First-principles data

Within PW91+SOC, Ag<sub>2</sub>Cu<sub>3</sub>AuSn<sub>2</sub> [Pm] ((001)-plane biaxial strain: +1%) is found to have a density of states within about 0.2 eV of the Fermi level of 0.272 states/eV per atom.
Within PET-OMAD-S (machine-learned potential), Sc<sub>4</sub>InGaN<sub>6</sub> [Cm] is found to have an energy of formation of -1.4 eV per atom.
Within r²SCAN, CoIr3 [Pmmm] (on the lattice of CoCu3) is found to have a density of states within about 0.2 eV of the Fermi level of 0.965 states/eV per atom.
rutile VO2 [P42/mnm] (spins alternating (001) planes) was studied in GGA-PBE, where its net moment equals 0.0 μB per atom.
LaFeNi8Ge4 [Fmm2] was studied in GGA-PBE, where its energy of formation equals -0.4 eV per atom.
CdHgS2 [P3m1] (-2.4% biaxial strain in the (10-10) plane) was studied in GGA-PBEsol (remark: without LO-TO splitting), where its top optical phonon equals 298 cm⁻¹.
Within GGA-PBE, PtNiGe [P63/mmc] is found to have a density of states within about 0.2 eV of the Fermi level of 0.636 states/eV per atom.
Fe<sub>3</sub>PtPdNi [Pmm2] was studied in EAM (force field), where its bulk modulus equals 159 GPa.
PrN [Fm-3m] was studied in HSEsol, where its net moment equals 0.9 μB per atom.
Within GGA-PBE, Sc<sub>3</sub>NiSi<sub>3</sub> [C2/m] ((001)-plane biaxial strain: -4.5%) is found to have a density of states within about 0.4 eV of the Fermi level of 0.597 states/eV per atom.
Hf<sub>2</sub>NbMoN<sub>4</sub> [P3m1] ((0001)-plane biaxial strain: +1.6%) was studied in GGA-PBE, where its density of states within about 0.2 eV of the Fermi level equals 0.535 states/eV per atom, its energy relative to the unstrained cell equals 7.709 meV/atom and its mean in-plane stress, positive in tension equals 6.420 GPa.
AgAuCl<sub>2</sub> [R-3m] was studied in GGA-PBEsol (remark: without LO-TO splitting), where its top optical phonon equals 192 cm⁻¹.
Within GGA-PBE, KBiNb<sub>2</sub>O<sub>6</sub> [P4/mmm] (under 10 GPa pressure) is found to have a lattice constant a of 3.970 Å, a lattice constant c of 8.015 Å, a density of 6.965 g/cm³, a mean distance to the nearest neighbour of 2.148 Å, a shortest distance from Bi to its first shell of neighbours of 2.800 Å and a longest distance from Bi to its first shell of neighbours of 2.807 Å.
Within GGA-PBE, InGaSeTe [Fmmm] is found to have a volume of 29 Å³ per atom.
MnB2 [P6/mmm] (-0.8% biaxial strain in the (0001) plane) was studied in PET-OMat-S (machine-learned potential), where its volume equals 7 Å³ per atom. When unstrained MnB2 (P6/mmm) is measured, the volume is 7.92 Å³/atom (diffraction).
rhombohedral KNbO<sub>3</sub> [R3m] was studied in GGA-PBE, where its volume equals 13 Å³ per atom. In experiments on KNbO3 (P4mm), the volume is 12.98 Å³/atom (diffraction).
Within GGA-PBEsol, B1 BaSe is found to have a computed smallest direct gap of 2.027 eV. Experimentally, it has a smallest direct gap of 3.66 eV (NaCl type, single crystal, 2 K, direct gap at X point).
Within GGA-PBEsol, Ni3Si [Pm-3m] (+2% biaxial strain in the (001) plane) is found to have a lowest optical phonon at the zone centre (negative if imaginary) of 187.7 cm⁻¹.
Within vdW-DF-C09, Au3Cd [Pm-3m] (at 3 GPa) (remark: doubtful) is found to have a mean Fermi velocity of 11.59 10⁵ m/s.
Sc<sub>3</sub>AlN<sub>4</sub> [P4/mmm] was studied in GGA-PBE, where its energy of formation equals -1.6 eV per atom.
Within PET-OMat-S (machine-learned potential), Hg<sub>8</sub>S<sub>4</sub>Te<sub>3</sub>Se [P3m1] is found to have a bulk modulus of 40 GPa.
Within GW (G₀W₀@PBE), zinc-blende HfC [F-43m] is found to have a computed smallest direct gap of 0.550 eV.
Within GGA-PBE, ZnSnN<sub>2</sub> [R3m] (under 3 GPa pressure) is found to have a volume of 14 Å³ per atom.
AuAg<sub>2</sub>Cu<sub>2</sub>In<sub>7</sub> [P2] ((001)-plane biaxial strain: -1%) was studied in MACE-MPA-0 (machine-learned potential), where its energy relative to the unstrained cell equals 0.931 meV/atom and its mean in-plane stress, positive in tension equals -0.712 GPa.